Simulation summary

With r2SCAN+D4, we obtain for trigonal Te (No. 152) (-2% biaxial strain parallel to (0001)) a lowest optical phonon at the zone centre (negative if imaginary) of 87.08 cm⁻¹.

With SevenNet-l3i5 (machine-learned potential), we obtain for HgCaF4 (No. 65) a volume of 17 Å³ per atom.

With DFT (LDA), we obtain for YNaF4 (No. 166) (remark: doubtful) a hole mass (harmonic mean over directions) of 2.094 m_e.

With DFT-PBE, we obtain for Al2InSb3 (No. 156) a density of 4.627 g/cm³, a mean distance to the nearest neighbour of 2.714 Å, a lattice constant a of 4.486 Å, a lattice constant c of 11.00 Å and a mean distance from the Sb site to its 4 nearest neighbours of 2.749 Å.

With DFT-PBE, we obtain for SnZrSr2O6 (No. 83) a density of 5.698 g/cm³, a mean distance to the nearest neighbour of 2.199 Å, a lattice constant a of 5.780 Å, a lattice constant c of 4.198 Å and a mean distance from the Zr site to its 6 nearest neighbours of 2.095 Å.

Calculations on SiPb (No. 194) with SevenNet-l3i5 (machine-learned potential) yield a volume of 27 Å³ per atom.

Calculations on Ga4In4SSe7 (No. 156) with r2SCAN+D3(BJ) yield an energy of formation of -0.6 eV per atom.

Calculations on alpha-Ga2O3 (No. 167) (-2% biaxial strain parallel to (0001)) with GFN1-xTB (tight binding) (remark: without LO-TO splitting) yield a top optical phonon of 554 cm⁻¹. Measurements on Ga2O3 (corundum, R-3c) find a highest zone-centre phonon of 686.7 cm⁻¹ (film, Raman scattering).

Calculations on InSbSe2Te (No. 160) with PBE+D3(BJ) (remark: without LO-TO splitting) yield a top optical phonon of 189 cm⁻¹.

With DFT-PBE, we obtain for NbScSr2O6 (No. 123) (remark: doubtful: it includes the strain energy of another functional's geometry) an energy of formation of -3.0 eV per atom.

Calculations on GeSi2 (No. 119) with DFT-PBE yield a bulk modulus of 79 GPa.

With HSE06@PBE, we obtain for β-Si3N4 (P63/m) (+0.8% uniaxial strain along [0001]) a calculated band gap of 5.5 eV. When unstrained Si3N4 (amorphous) is measured, the band gap is 5.0 eV (approximate value).

With DFT-PBEsol, we obtain for RuTiBa2O6 (No. 123) (-3% biaxial strain parallel to (001)) (remark: doubtful) an energy relative to the unstrained cell of 29.38 meV/atom.

Calculations on RhIr (No. 47) (-1.5% [001] uniaxial strain) with PET-MAD-S 1.6 (machine-learned potential) yield an energy relative to the unstrained cell of 4.678 meV/atom and a uniaxial stress, positive in tension of -7.247 GPa.

With SCAN, we obtain for NbTa2Ti3C6 (No. 156) (remark: doubtful: it includes the strain energy of another functional's geometry) an energy of formation of -0.8 eV per atom.

With PBE+U, we obtain for Hf2NiO5 (No. 63) a volume of 13 Å³ per atom.

Calculations on AlBe (No. 187) (at 8 GPa) with r2SCAN+D3(BJ) yield a density of states within about 0.2 eV of the Fermi level of 0.360 states/eV per atom.

Calculations on wurtzite GaSb (No. 186) with PET-MAD-S 1.6+D3(BJ) (machine-learned potential) yield a shear modulus (Hill average) of 31.51 GPa, a Young's modulus (Hill average) of 78.54 GPa, an elastic constant C11 of 96.40 GPa, an elastic constant C12 of 34.83 GPa, an elastic constant C13 of 21.60 GPa and an elastic constant C33 of 116.0 GPa. Experimentally, GaSb (phase not stated) has a shear modulus of 34.2 GPa (isotropic average). Experimentally, GaSb (sphalerite, F-43m) has a Young's modulus of 76 GPa.

With PBE+U, we obtain for Mn3Cu3GaO8 (C2/m) a volume of 14 Å³ per atom.

With DFT-PBEsol, we obtain for InSc4YN6 (No. 8) (+2.4% shear deformation between [010] and [001]) (remark: doubtful) a mean electronic relative permittivity of 10.41 and a long-wavelength refractive index (mean over directions) of 3.226.

Calculations on PdTl2Si2 (P-3m1) with PET-OMAD-S (machine-learned potential) yield an energy of formation of 0.1 eV per atom.

With PET-OMat-S (machine-learned potential), we obtain for Li2AlPTe (P4/mmm) (on the lattice of Li2GaPTe) a lowest optical phonon at the zone centre (negative if imaginary) of -28.62 cm⁻¹.

Calculations on AlGa2As3 (No. 44) (-0.8% biaxial strain parallel to (001)) with CHGNet 0.3.0 (machine-learned potential) (remark: without LO-TO splitting) yield a top optical phonon of 202 cm⁻¹.

Calculations on a sheet of GaSe (-1% uniaxial strain along a shortest lattice vector) with DFT-PBE (remark: without LO-TO splitting) yield a top optical phonon of 296 cm⁻¹.